DFT results

vdW-DF-cx predicts that the IrO4Ti(100) surface in Cmmm, orthorhombic (thickness t = 12.8 Å) has a vacuum work function of 5.91 eV. DFT-PBE predicts that the Cu2Sb-type AlGeMn(100) surface (thickness t = 5.8 Å) has an avg. NN distance rNN of 2.518 Å, a vertical distance between the film's topmost and bottommost nuclei of 4.250 Å and a shortest nearest-neighbor distance of 2.473 Å. DFT-PBE predicts that Ag2KNbS4 in I-42m, tetragonal has a volume per atom of 26.0 A^3/atom. DFT (LDA) gives the CuPt-ordered GaAs0.5Sb0.5(11-20) surface in R3m, rhombohedral (thickness t = 4.2 Å) (remark: doubtful: it includes the strain energy of another functional's geometry) a surface energy of 0.56 J/m2. r²SCAN+D3(BJ) gives ReWMo2P4I4 in Pm an average distance from W to its 8 nearest neighbors of 2.701 Å and an average distance from Re to its 8 nearest neighbors of 2.697 Å. DFT (LDA) gives the (010) surface of ScNbSi2 in Pmc21 (15.6 Å film) (remark: doubtful: it includes the strain energy of another functional's geometry) a surface energy of 2.38 J/m2. DFT-PBEsol predicts that Ag2Au2La3Sn4 in Imm2, orthorhombic has a density of states within about 0.4 eV of the Fermi energy of 0.305 states/eV per atom and an alloy formation enthalpy from the C2/m parent compounds La3Ag4Sn4 and La3Au4Sn4 of -3.747 meV per atom. DFT-PBEsol gives NiSn8Zn in C222, orthorhombic (remark: doubtful: it includes the strain energy of another functional's geometry) an E_form of -0.02 eV per atom. MEAM (force field) gives fluorite-type Al2Pt a volume per atom of 17.6 A^3/atom. When it is measured, the volume is 17.20 Å³/atom (diffraction). SevenNet-0 (machine-learned potential) gives Pb3S2Se in P-3m1, trigonal a GH of 21.62 GPa, an E_Hill of 56.21 GPa, a stiffness matrix element C11 of 74.57 GPa, a stiffness matrix element C12 of 28.07 GPa, a stiffness matrix element C13 of 38.19 GPa and a stiffness matrix element C33 of 63.39 GPa. DFT-PBEsol gives C2SiTa in P63mc, hexagonal a bulk modulus K of 208 GPa. DFT-PBEsol predicts that KOSY in Pmm2, orthorhombic has a cell length a of 3.726 Å, a unit-cell parameter b of 4.285 Å and a c-axis lattice parameter of 6.558 Å. DFT-PBEsol predicts that the (100) surface of B-type Sc2O3 in C2/m (10.8 Å film) has an ionization potential of 5.91 eV. PET-OMat-S+D3(BJ) (machine-learned potential) gives the point defect Ti(Hf) in HfS6Zr2 in P-3m1, trigonal (substitution level 1/4) a substitutional energy of 1.14 eV. DFT-PBE predicts that the point defect Ba(Cs) (15-fold site) in C4Cs4PdPt in P-3m1, trigonal (with 25% barium) has a cell length a of 5.566 Å, an average nearest-neighbor distance at the 15-coordinate dopant site of 3.836 Å and a relative change in volume per atom of -6.158 %. MACE-MPA-0 (machine-learned potential) gives the Co2Cu(10-10) surface in P-3m1, trigonal (thickness t = 4.3 Å) a surface energy of 2.25 J/m2. DFT (r2SCAN) predicts that Au in Fm-3m has a density of states within about 0.4 eV of the Fermi energy of 0.289 states/eV per atom, a GH of 18.65 GPa, an E_Hill of 53.78 GPa, a stiffness matrix element C11 of 169.6 GPa, a stiffness matrix element C12 of 147.4 GPa and a stiffness matrix element C44 of 26.41 GPa. Experiment gives Au (Fm-3m) a shear modulus of 27.6 GPa (polycrystal, wire, torsional vibration), a Young's modulus of 78 GPa (isotropic), a C11 of 186 GPa (fcc), a C12 of 157 GPa (fcc, single crystal, 298 K) and a C44 of 42.4 GPa (cubic, single crystal, 298 K, adiabatic). WC predicts that Al2As3Ga2P in Pm, monoclinic has an E_form of -0.41 eV per atom. DFT-PBE gives Lu substituting for Sc in ScCd3 in P63/mmc (1 in 6) a density of states within about 0.4 eV of the Fermi energy of 0.595 states/eV per atom. MACE-MPA-0 (machine-learned potential) predicts that O6RuSr2Zr in C2/m, monoclinic has a θD from the mean sound velocity of 460.4 K. MS2 gives Hg substituting for Al in AlIn3P4 in P-43m (1 in 4) (remark: doubtful: it includes the strain energy of another functional's geometry) a substitutional energy of 2.71 eV. PW91 predicts that the ordered Hf0.5Ti0.5C(110) surface in P4/mmm, tetragonal (thickness t = 6.7 Å) has a vacuum work function of 4.08 eV. DFT (r2SCAN) gives the Al4AsP2Sb(11-20) surface in R3m, rhombohedral (thickness t = 8.1 Å) a CBM depth below vacuum of 4.17 eV. WC predicts that the In2PtSr(001) surface in Cmcm, orthorhombic (thickness t = 15.7 Å) (remark: doubtful) has a density of states within about 0.2 eV of the Fermi energy of 0.523 states/eV per atom.